Crystal & Space group & Case & Theory & Result & measured \\
\hline
defect chalcopyrite HgGa₂S₄ & - & geometry: r2SCAN & an optimally tuned hybrid with spin-orbit coupling & calculated E_g 3.0 eV & band gap = 2.84 eV \\
hexagonal InGaO₃ & P6₃/mmc, hexagonal & - & r2SCAN+rVV10 & formation energy -2.0 eV per atom & - \\
CeSn₃ & Pm3̄m, cubic & - & AM05 & net magnetization 0.0 μB per atom & - \\
Li2ZnGe & F-43m & - & rVV10 & lattice constant a 6.210 Å & a = 6.114 Å (diffraction) \\
hcp Tc & - & - & rVV10 & longitudinal sound velocity 6.48 km/s; transverse sound velocity 3.45 km/s; θ_D 466 K & longitudinal speed of sound = 6220 m/s, or 6.22 km/s (hcp, polycrystal, 298 K), transverse speed of sound = 3270 m/s (hcp, polycrystal, 298 K), Debye temperature = 422 K (hexagonal) \\
Ba₄Ru₃O₁₀ & Cmce, orthorhombic & - & r²SCAN & E_coh 5.43 eV per atom & - \\
TiCoSn & F4̄3m, cubic & - & BEEF-vdW & lattice constant a 5.975 Å & a = 5.997 Å (diffraction) \\
Fe₂(SeO₃)₃ & P6₃/m, hexagonal & - & PBEsol & mean atomic volume 14 A^3/atom & volume = 14.04 Å³/atom (293 K, diffraction) \\
AlSb & - & - & PBEsol & formation energy -0.1 eV per atom & formation enthalpy = -50.4 kJ/mol (298 K) \\
Na₂SO₃ & P3̄, trigonal & - & PBEsol & lattice constant a 5.470 Å & a = 5.459, c = 6.165 Å \\
ZnSe & - & - & HSE06+D3 & calculated E_g 2.5 eV & band gap = 2.69 eV (bulk, UV-Vis absorption) \\
KFeO₂ & Pbca, orthorhombic & - & PBE+D3 & mean atomic volume 15 A^3/atom & volume = 15.55 Å³/atom (diffraction) \\